CHGNet 0.3.0 (machine-learned potential) predicts that dinickel phosphide [I4/mcm, No. 140] (P = 8 GPa) (remark: doubtful: it relaxed to a cell whose proportions differ from the given one's by over 8%) has a wavenumber of the lowest-lying optical phonon at the Brillouin zone centre (negative if imaginary) of 55.22 cm^-1. DFT-PBEsol predicts that Sc2YAl3N6 (scandium yttrium aluminum nitride) [P3m1, No. 156] has a bulk modulus K of 218 GPa. AM05 gives the Ba-Pt-Al compound BaPt2Al2 [I4/mmm, No. 139] a D(E) averaged from about 0.2 eV below to about 0.2 eV above E_F of 0.480 states/eV per atom. PET-OMat-S (machine-learned potential) gives the Nb-Cu compound NbCu3 [P4/nmm, No. 129] (at the lattice parameters of NbAu3) (remark: without LO-TO splitting) a top zone-centre optical mode of 163 cm^-1. optB88-vdW predicts that the Ga-Rh compound GaRh3 [I4/mmm, No. 139] has a calculated bandgap of 0.0 eV. DFT-r2SCAN gives WSr2CO6 [P-1, No. 2] (remark: doubtful) a CBM effective mass of 0.38 m₀. HISS gives Pd8B3C [P422, No. 89] (at the lattice parameters of Co8B3C) a calculated bandgap of 0.0 eV. DFT-PBEsol gives the Mg-La-Sc-Cd compound MgLaScCd [F-43m, No. 216] (under uniaxial strain of +2% in the [100] direction, other dimensions fixed) (remark: without LO-TO splitting) a top zone-centre optical mode of 215 cm^-1. rVV10 predicts that beta-gallium monoselenide [P63/mmc, No. 194] ((10-10) biaxial strain, ε_∥ = +2%, ε_⊥ = 0) (remark: without LO-TO splitting) has a top zone-centre optical mode of 282 cm^-1. Experimentally, unstrained GaSe (hexagonal layered (beta), P63/mmc) has a highest zone-centre phonon of 306.4 cm⁻¹ (single crystal, Raman scattering). B3PW91 gives Hg4CdSe3Te2 [Imm2, No. 44] ((001) biaxial strain, ε_∥ = +1.6%, ε_⊥ = 0) a calculated lowest direct bandgap of 0.419 eV. DFT (LDA) gives MoCu [P21/m] (remark: doubtful: it includes the strain energy of another functional's geometry) an E_form of 0.2 eV/atom. HSE06+D3(BJ) gives PtSeTe [P-3m1, No. 164] (under uniaxial strain of -2.25% in the [1-100] direction, other dimensions fixed) a wavenumber of the lowest-lying optical phonon at the Brillouin zone centre (negative if imaginary) of 52.61 cm^-1. PET-OMAD-S (machine-learned potential) gives BaCaCu2Ga2 [P-3m1] an E_form of -0.3 eV/atom. DFT (LDA) predicts that tungstenite (tungsten(IV) sulfide) [P63/mmc, No. 194] (+2.25% uniaxial deformation along [11-20]) has a calculated lowest direct bandgap of 1.751 eV. In the lab, unstrained WS2 (P63/mmc) shows a smallest direct gap of 2.0 eV (300 K, A exciton transition energy, exciton binding not added). Stillinger-Weber (force field) predicts that CdHg3ZnS5 [Imm2] (at 2 GPa) has an atomic volume of 23 Å3/atom. DFT (LDA) gives Ti4Sc4Si3Ge [I4mm, No. 107] a D(E) averaged from about 0.4 eV below to about 0.4 eV above E_F of 0.942 states/eV per atom. DFT-r2SCAN gives the Mg-Cd-Zn-Sn compound Mg3Cd3Zn4Sn2 [I4/mmm, No. 139] an E_form of 0.0 eV/atom. DFT-PBEsol predicts that ZnSr2O2Br2 [C2/m, No. 12] (under biaxial strain of +0.5% in the (100) plane) has an atomic volume of 21 Å3/atom. SevenNet-l3i5 (machine-learned potential) gives RbCdInCl6 (rubidium cadmium indium chloride) [P312, No. 149] a wavenumber of the lowest-lying optical phonon at the Brillouin zone centre (negative if imaginary) of 35.65 cm^-1. DFT-r2SCAN predicts that In3NPAs [Cm, No. 8] has an atomic volume of 23 Å3/atom. DFT-HSE06 predicts that Ru4As6BiP [Cm] has a ΔE_mix vs. Pm Ru2As3P and Pm Ru2As3Bi of 14.42 meV atom⁻¹. DSH predicts that RbAgSnCl6 [P312] (on the lattice of CsAgSnCl6) has a calculated lowest direct bandgap of 6.059 eV. PET-OMat-S (machine-learned potential) predicts that CN [Pnnm, No. 58] has a wavenumber of the lowest-lying optical phonon at the Brillouin zone centre (negative if imaginary) of 360.8 cm^-1. DFT (LDA) gives RbSrRhF6 (rubidium strontium rhodium fluoride) [P312, No. 149] an atomic volume of 16 Å3/atom. DFT-PBEsol predicts that Ba2PtCuSb2 (barium platinum copper antimonide) [P-6m2, No. 187] has a unit-cell parameter a of 4.527 Å, a lattice constant c of 9.649 Å, a density ρ of 7.533 g cm⁻³ and an average nearest-neighbor distance of 2.921 Å. DFT-PBEsol gives ordered In0.5Al0.5S [Cc, No. 9] a bulk modulus K of 35 GPa. DFT-PBEsol gives ZrHfNbN3 (zirconium hafnium niobium nitride) [P3m1, No. 156] an atomic volume of 11 Å3/atom. DFT-HSE06 predicts that ZrGa2Ge (zirconium gallium germanide) [P4/mmm, No. 123] has an E_form of -0.4 eV/atom. DFT-PBEsol gives ZnIn2SnO6 (zinc indium tin oxide) [R3, No. 146] (+1.2% uniaxial deformation along [0001]) (remark: doubtful) an average high-frequency dielectric constant of 5.014 and a n_∞ (orientational average) of 2.239. DFT-HSE06 gives molybdenum diphosphide [Cmc21, No. 36] (-0.5% uniaxial deformation along [100]) a wavenumber of the lowest-lying optical phonon at the Brillouin zone centre (negative if imaginary) of 225.0 cm^-1. DFT-HSE06 predicts that the Re-Fe-Pd compound ReFePd [P3m1, No. 156] (remark: not the ground state; doubtful) has a D(E) averaged from about 0.2 eV below to about 0.2 eV above E_F of 0.627 states/eV per atom, an average band velocity magnitude at E_F of 5.367 10⁵ m/s, a VRH shear modulus G of 109.1 GPa, a Hill-averaged Young's modulus of 289.0 GPa, an elastic stiffness constant C11 of 486.8 GPa and an elastic stiffness constant C12 of 278.7 GPa. PET-OMat-S (machine-learned potential) gives the Mg-Y-Au-Zn compound MgYAu2Zn2 [P-3m1, No. 164] a bulk modulus K of 78 GPa.